* SrFe12O19 [P63/mmc]: PBE+U (remark: without LO-TO splitting) highest-frequency Γ mode without LO–TO splitting 676 cm^-1 [measured: SrFe12O19 (hexagonal M-type hexaferrite, P63/mmc): highest zone-centre phonon = 734 cm⁻¹ (film, 300 K, Raman)]
* Ni3TeO6 [R3]: GGA-PBE V/N 10.7 Å³/atom [measured: volume = 10.37 Å³/atom (292 K, diffraction)]
* γ-titanium monoaluminide [P4/mmm, #123]: revTPSS shear modulus of a randomly oriented polycrystal 75.9 GPa, tensile modulus (isotropic) 189 GPa, Poisson's ratio (polycrystalline average) 0.243, elastic modulus C$_{11}$ 220 GPa, elastic modulus C$_{12}$ 57.8 GPa, elastic modulus C$_{13}$ 91.0 GPa [measured: TiAl (γ, P4/mmm): shear modulus = 70.1 GPa, Young's modulus = 170 GPa (approximate value), Poisson's ratio = 0.238]
* AlB2-type zirconium boride: GGA-PBEsol unit-cell parameter a 3.155 angstrom, cell length c 3.506 angstrom [measured: a = 3.167, c = 3.529 Å]
* lutetium manganite (LuMnO$_3$) [P6$_3$cm, #185]: BLYP elastic modulus C$_{33}$ 309 GPa, elastic modulus C$_{44}$ 93.5 GPa, elastic modulus C$_{66}$ 57.6 GPa
* Sn$_3$CdCs$_2$Se$_8$ [P2$_1$2$_1$2$_1$, #19]: revPBE+D3 V/N 32.8 Å³/atom [measured: volume = 33.44 Å³/atom (293 K, diffraction)]
* yttrium tetraboride (YB$_4$) [P4/mbm, #127]: r²SCAN formation energy per atom -0.66 eV per atom [measured: formation enthalpy = -261.7 kJ/mol, or -0.5425 eV/atom (UB4 type, 298 K, reaction calorimetry with Pt)]
* Aurivillius-phase strontium bismuth niobium oxide [Cmc2$_1$, #36]: r2SCAN+D4 formation energy per atom -2.54 eV per atom